Computed values

* BaTm2ZnO5 (space group Pnma): LDA static dielectric constant 18.0 [observed: static permittivity = 16.1 (at 9.9 GHz)]
* perovskite sodium trifluoromanganate: r2SCAN+D4 volume 12.5 Å³/atom [observed: volume = 12.76 Å³/atom (diffraction)]
* rutile-type iron difluoride: rVV10 volume 12.3 Å³/atom [observed: volume = 12.16 Å³/atom (diffraction)]
* Ba4Ga4SnSe12 (space group P-421c): HSEsol formation energy -1.36 eV/atom
* Tl2CeP2S7 (space group P21/c): PBE spin moment of Ce 0.97 μB
* MoSi2-type Hf2Cu: r2SCAN cohesive energy 5.74 eV per atom
* Hg3AsS4Cl (space group P63mc): rVV10 formation energy -0.26 eV/atom
* orthorhombic iron diselenide: HSE06 computed least direct gap 2.51 eV
* BaY2CuO5 (space group Pnma): LDA spin moment of Cu 0.51 μB [observed: ordered moment = 0.55 μB (orthorhombic Pnma, for Cu, neutron diffraction)]
* Bi4GeTe7 (space group P-3m1), on the r2SCAN+rVV10 structure: PBE0 computed least direct gap 1.45 eV [observed: band gap = 0.17 eV (layered, alternating Bi2Te3 quintuple and GeBi2Te4 septuple layers, PbBi4Te7 type, single crystal, 23 K, ARPES)]
* caesium tetrachlorocuprate (space group Pnma): MS2 lattice constant a 9.861 Å, lattice constant b 7.673 Å, lattice constant c 12.406 Å [observed: a = 9.76, b = 7.609, c = 12.397 Å (diffraction, on the paper's own axes)]
* rocksalt rubidium bromide, on the r2SCAN+rVV10 structure: LC-ωPBE computed band gap 10.63 eV [observed: band gap = 7.7 eV (single crystal)]